First-principles data

TaNb2Ge6 (C222) by MACE-MPA-0 (machine-learned potential) => cell volume per atom 16.3 Å³/atom
CuAu-ordered Ga2AsP by GFN1-xTB (tight binding) => cell volume per atom 23.2 Å³/atom
ZrInC2 (P2/m, monoclinic) by DFT (PBEsol) => cell volume per atom 13.1 Å³/atom
Ag3AuCd4Sb4 (P-43m, cubic) by PET-OMAD-S (machine-learned potential) => cell volume per atom 23.4 Å³/atom
GaAlNP (P3m1, trigonal) by DFT (PBE) => cell volume per atom 15.5 Å³/atom
YSc2In2N5 (C2/m, monoclinic) by DFT (PBE) => cell volume per atom 12.8 Å³/atom
AsSbS3 (C2/m) by r2SCAN+D3(BJ) => cell volume per atom 23.8 Å³/atom
Cu3Al2InO6 (C2/m, monoclinic) by r2SCAN meta-GGA => cell volume per atom 11.1 Å³/atom
Pt5S2Se8 (C2/m, monoclinic) by PBE+D3(BJ) => cell volume per atom 19.4 Å³/atom
Lu4Ag2LiCuS8 (Cm, monoclinic) by DFT (PBEsol) => cell volume per atom 20.4 Å³/atom
ZrNb2CN2 (I4/mmm) by MACE-MPA-0 (machine-learned potential) => cell volume per atom 11.7 Å³/atom
YLuNi2Sb2 (P-4m2, tetragonal) by r2SCAN meta-GGA => cell volume per atom 20.6 Å³/atom
ZrHfSi2O8 (Cmmm, orthorhombic) by r2SCAN meta-GGA => cell volume per atom 10.2 Å³/atom
YNi2B2C (I4/mmm, tetragonal) by DFT (PBEsol) => cell volume per atom 10.6 Å³/atom
CdTe by Stillinger-Weber (force field) => cell volume per atom 34.0 Å³/atom [lab value: volume = 34.01 Å³/atom (diffraction)]
CdAs2O6 (P-31m, trigonal) by DFT (PBEsol) => cell volume per atom 11.2 Å³/atom [lab value: volume = 10.91 Å³/atom (293 K, diffraction)]